Simulation summary

At the RPBE level, NiDySb in No. 216 (remark: 4f levels left out) shows a calculated direct gap E_g^dir of 1.12 eV.
At the HSEsol level, wolframite-type MoMnO4 shows a spin moment of manganese of 4.09 μ_B.
According to optB88-vdW, Rh2O3 in R-3c has an average volume per atom of 10.8 Å^3/atom.
At the r²SCANh level, cubic Laves phase Ir2Y shows a unit cell dimension a of 7.521 angstrom. Measurements on it find a = 7.524 Å (C15 Cu2Mg type).
According to r²SCANh, KVO3 in Pbcm has a clamped-ion dielectric permittivity ε(∞) of 3.03.
At the PBE0 level, Sn2Mn in No. 140 shows a spin moment of manganese of 4.12 μ_B. In experiments on it, the ordered moment is 2.3 μB (tetragonal, for Mn, neutron diffraction).
According to r²SCAN+D3, zircon-type VCeO4 has an E_form of -3.24 eV per atom.
At the r²SCAN level, BaMnO3 in P63mc shows a calculated bandgap of 2.71 eV.
According to GGA-PBEsol, hexagonal Fe2P has a spin moment of iron of 1.69 μ_B. In experiments on it, the ordered moment is 1.7 μB (single crystal, for Fe, 77 K, polarized neutron diffraction at liquid-nitrogen temperature).
According to HSE, lacunar spinel Nb4GaS8 has an average volume per atom of 19.1 Å^3/atom. Measurements on it find a volume of 19.14 Å³/atom (293 K, diffraction).
According to HSE, ZnDyCsTe3 in No. 63 (r2SCAN+rVV10 optimized structure) (remark: 4f levels left out) has a calculated direct gap E_g^dir of 2.09 eV. In experiments on it, the band gap is 2.12 eV (orthorhombic, approximate).
According to PBE0, olivine-type Cd2GeO4 has a unit cell dimension a of 11.221 angstrom, a b-axis length of 6.599 angstrom and a unit-cell parameter c of 5.215 angstrom. In the lab, Cd2GeO4 (Pnma) shows a = 11.12, b = 6.57, c = 5.19 Å (diffraction, on the paper's own axes).